First-principles data

| crystal | space group | system | functional | remark | calculated Eg (direct) [eV] | expt. |
|---|---|---|---|---|---|---|
| rock salt RbBr | #225 | (001) facet, d_slab = 10.2 Å | HSE06 | - | 5.331 | bulk RbBr (rock salt, Fm-3m): band gap 7.2 eV (mostly low-temperature values) |
| α-quartz SiO2 | - | (0001) facet, d_slab = 10.9 Å | r²SCAN | - | 4.498 | bulk SiO2 (P42/mnm): optical gap 8.75 eV (single crystal, 290 K, optical absorption threshold) |
| TiSiC2 | #156 | (11-20) facet, d_slab = 6.4 Å | HSE06 | - | 1.727 | - |
| InGaSe2 | P3m1 | sheet, 1 layer | HSE06@PBE | - | 2.454 | - |
| Tl2ClBr | #166 | - | HSE06 | - | 2.748 | - |
| 2H-WTe2 | - | ultrathin sheet, number of layers: 2 | LDA | - | 1.192 | - |
| SnGeSeTe | #99 | (110) facet, d_slab = 5.9 Å | HSE06@PBE | doubtful: the step to a band edge, which was taken from another method's bands, may not hold here | 1.305 | - |
| beta-Ga2O3 | C2/m | - | PBE0@PBE | - | 4.384 | smallest direct gap 4.76 eV (β, monoclinic) |
| YNbO4 | P2/c | (001) surface, 13.1 Å film | PW91 | - | 3.490 | bulk YNbO4 (C2/c): band gap 4.1 eV |
| SrBaH4 | #123 | (101) facet, d_slab = 10.6 Å | HSEsol | - | 2.374 | - |
| MgZnBr4 | #10 | ultrathin sheet, number of layers: 2 | PBE | - | 3.542 | - |
| BiSb3Te6 | #8 | ultrathin sheet, number of layers: 3 | HSE06 | - | 0.513 | bulk BiSb3Te6 (alloy, R-3m): band gap 0.17 eV (FTIR absorption edge) |
| RuSeTe | Pmn21 | (100) surface, 9.8 Å film | HSE06 | doubtful: the step to a band edge, which was taken from another method's bands, may not hold here | 0.895 | - |
| Nb2O5 | #59 | - | PBEsol | - | 2.837 | Nb2O5 (orthorhombic, Pbam): band gap 3.5 eV |
| BiSbSeTe2 | #160 | ultrathin sheet, number of layers: 3 | r²SCAN+D3(BJ) | - | 0.428 | - |
| InGaS2 | Pmn21 | (100) surface, 5.7 Å film | HSE06@PBE | - | 1.661 | - |
| InGaPAs | - | (11-20)-cut slab, roughly 8 angstroms thick, using the ordered phase's crystallographic axes, outermost arsenic atoms replaced by antimony | HSE06@PBE | - | 2.091 | - |
| In5P2As3 | #160 | (11-20) facet, d_slab = 8.6 Å | rev-vdW-DF2 | - | 0.876 | In5P2As3 (alloy, F-43m): band gap 0.79 eV (film, 77 K, photoluminescence) |
| wurtzite InSb | - | (10-10) facet, d_slab = 8.0 Å | r²SCAN | - | 1.002 | bulk InSb (sphalerite, F-43m): band gap 0.18 eV (at Γ) |
| Ga3As2Sb | #44 | (100) facet, d_slab = 4.1 Å | HSE06@PBE | - | 2.169 | - |
| HfZrSe4 | #12 | ultrathin sheet, number of layers: 2 | LDA | - | 0.244 | - |
| InGaN2 | #31 | (100) facet, d_slab = 6.8 Å | HSE06@PBE | - | 1.834 | In0.5Ga0.5N (alloy, wurtzite, P63mc): band gap 1.75 eV (film, 295 K, optical absorption) |
| PtAsBr | #156 | ultrathin sheet, 1L | PBE+D3(BJ) | - | 2.081 | - |
| Al2PAs | R3m | (11-20) surface, 4.0 Å film | PBE | - | 2.195 | - |